Calculated properties

[PET-OMAD-S (machine-learned potential)] MgZnO2 (P4/mmm, tetragonal): cell volume per atom = 9.5 A^3/atom
[r²SCAN] Ti2CN (R3m, rhombohedral): electronic DOS in a window of about ±0.2 eV centered on the Fermi energy = 0.381 states/eV per atom, average Fermi velocity = 4.282 10⁵ m/s, polarization-averaged intraband plasma energy = 4.205 eV, basal-plane Drude plasma energy ħω_p = 4.137 eV, ωp ∥ c = 4.338 eV, direction-averaged ρλ = 12.99 10⁻¹⁶ Ω m²
[PBE] fluorite-type barium dichloride: CBM effective mass = 0.40 m0
[MS2] MgZnSe2 (P3m1, trigonal): hole effective mass mh* harmonically averaged over directions = 0.397 m0
[r²SCAN] CsO3Cl (R3m, rhombohedral), in the unit cell of RbO3Cl: hole effective mass mh* harmonically averaged over directions = 1.887 m0
[PBEsol] stannite-type CZGeSe: Voigt–Reuss–Hill shear modulus = 28.46 GPa, aggregate Young's modulus Y (VRH) = 75.15 GPa, second-order elastic constant C11 = 93.11 GPa, second-order elastic constant C12 = 57.11 GPa, second-order elastic constant C13 = 58.36 GPa, second-order elastic constant C33 = 92.76 GPa
[LDA] YScInN3 (P3m1): ΔEf = -1.46 eV atom⁻¹
[PBEsol] Ga3P2As (P3m1, trigonal) (remark: without LO-TO splitting): ω_max(Γ) = 365 1/cm
[AM05] Pb3Se2Te (P-3m1, trigonal): calculated minimum direct energy gap = 0.482 eV
[PBEsol] SrAl2 (Fd-3m, cubic), in the unit cell of SrRh2: mean distance to the closest neighbouring atom = 2.850 Å, average Al-site bond length (6 nearest neighbors) = 2.695 Å
[PBEsol] B2 TiRu, under an applied pressure of 9 GPa: second-order elastic constant C44 = 106.6 GPa, Hill-averaged Poisson ratio = 0.294, longitudinal wave speed cL in a polycrystal = 7.008 km/s, polycrystalline shear wave velocity = 3.787 km/s, θD from elastic constants = 527.0 K
[optB88-vdW] Na2Te (Fm-3m): lowest optical-branch frequency at the BZ center (negative for an imaginary mode) = 141.4 1/cm
[PBEsol] rock-salt scandium monophosphide: cell volume per atom = 18.1 A^3/atom; vs measured: volume 18.74 Å³/atom (diffraction)
[LDA] CaPb2Bi2 (P-3m1, trigonal): second-order elastic constant C11 = 42.39 GPa, second-order elastic constant C12 = 46.66 GPa, second-order elastic constant C13 = 34.23 GPa, second-order elastic constant C33 = 48.31 GPa, second-order elastic constant C44 = 2.87 GPa
[AM05] B2 cobalt monoaluminide (Pm-3m, cubic), under an applied pressure of 6 GPa: calculated band gap = 0.00 eV; vs measured: CoAl (Pm-3m) at ambient pressure: band gap 0 eV (metallic, no gap)
[PBEsol] zinc-blende indium monophosphide (F-43m, cubic), biaxially strained by +2% in the (111) plane: elastic strain energy = 8.467 meV atom⁻¹, mean in-plane stress (negative in compression) = 2.613 GPa, hole effective mass mh* harmonically averaged over directions = 0.093 m0; vs measured: unstrained InP (F-43m): hole mass 0.4 m_e (298 K)
[PBEsol] NiAs-type PtSb: electronic DOS in a window of about ±0.2 eV centered on the Fermi energy = 0.450 states/eV per atom, average Fermi velocity = 7.638 10⁵ m/s, Voigt–Reuss–Hill shear modulus = 35.24 GPa, aggregate Young's modulus Y (VRH) = 97.68 GPa, second-order elastic constant C11 = 184.2 GPa, second-order elastic constant C12 = 126.5 GPa
[PBEsol] Ni2AgGe (Fm-3m, cubic): volumetric mass density = 9.720 g/cm^3, mean distance to the closest neighbouring atom = 2.547 Å, cell length a = 5.882 Å, average Ge-site bond length (8 nearest neighbors) = 2.547 Å
[PBEsol] LaIn3 (Pm-3m, cubic), uniaxial strain ∥ [110]: +4.5%, transverse dimensions constant: total EPC strength λ = 0.488, mean free path of electrons at 300 K = 7.536 nm; vs measured: unstrained LaIn3 (Pm-3m): electron–phonon coupling constant 0.44 (by McMillan's formula, from Tc and heat capacity)
[PBEsol] SrAl4 (Fmmm, orthorhombic): θD from elastic constants = 351.5 K
[PBEsol] zircon-type lutetium vanadate (I41/amd, tetragonal): incompressibility = 147 GPa; vs measured: bulk modulus 147 GPa (powder, high-pressure X-ray diffraction in methanol-ethanol)
[PBEsol] tetragonal PbTiO3 (P4mm), +2% biaxial strain in the (001) plane: incompressibility = 98 GPa; vs measured: unstrained PbTiO3 (P4mm): bulk modulus 81.56 GPa
[PBE0] cubic BAs (F-43m), +1.6% biaxial strain in the (111) plane, other dimensions held: calculated band gap = 2.49 eV; vs measured: unstrained BAs (zincblende, F-43m): band gap 1.83 eV (single crystal, UV-Vis transmission)
[r²SCAN] hexagonal rhenium diboride, uniaxial [0001] strain of -0.5%: phonon contribution to the basal-plane electrical resistivity at 300 K = 12.46 μΩ·cm, phonon-limited electrical resistivity ρc at 300 K = 2.914 μΩ·cm, total EPC strength λ = 0.226, mean free path of electrons at 300 K = 18.11 nm
[vdW-DF-cx] Al3SbAs2 (I-4m2): lowest optical-branch frequency at the BZ center (negative for an imaginary mode) = 68.77 1/cm
[WC] AlInP2 (P-4m2, tetragonal) (remark: doubtful: it includes the strain energy of another functional's geometry): excess enthalpy over a mechanical mixture of F-43m InP and F-43m AlP = 10.89 meV atom⁻¹
[PET-OMAD-S (machine-learned potential)] ScTiRu2 (P4/mmm, tetragonal): incompressibility = 172 GPa
[PBEsol] B1 muriate of potash: volumetric mass density = 2.030 g/cm^3, mean distance to the closest neighbouring atom = 3.124 Å, cell length a = 6.249 Å, average K-site bond length (6 nearest neighbors) = 3.124 Å; vs measured: density 1984 kg/m³ (sylvine), a = 6.293 Å (cubic)
[TPSS] wurtzite indium mononitride (P63mc, hexagonal), +2.4% equibiaxial strain in (0001), other strain components zero: elastic strain energy = 15.16 meV atom⁻¹, mean in-plane stress (negative in compression) = 6.560 GPa
[PBEsol] NbW (P4/mmm, tetragonal), 3/3 superlattice: cell volume per atom = 16.5 A^3/atom
[PBEsol+D3] BeTe (F-43m), -0.8% biaxial strain in the (001) plane: calculated band gap = 1.71 eV; vs measured: unstrained BeTe (F-43m): band gap 2.8 eV
[PBEsol+D3(BJ)] zinc-blende boron monophosphide (F-43m, cubic), -4.5% equibiaxial strain in (111), other strain components zero: CBM effective mass = 0.34 m0; vs measured: unstrained BP (zincblende, F-43m): electron mass 0.67 m_e (300 K)